Calculated properties

RPBE gives the (010) surface of TlRh2O4 in Pmmn (slab: large) (remark: relaxed again to a volume 8% larger than its try's) a DFT-RPBE adsorption energy E_ads of Cl of -0.22 eV. In the lab, AlLa3 (Pm-3m) shows a band gap of 0 eV (a metal, no gap). DFT-LDA predicts that AlLa3 in Pm-3m (compare: structure) has a theoretical LDA band gap of 0.00 eV. DFT (r2SCAN) predicts that the (02-21) Ge3Ir2S3 surface in R-3 has an E_surf of 1.0 J m⁻². DFT (r2SCAN) gives GaNa3O8P2 in P-1 a formation enthalpy of -2.4 eV per atom.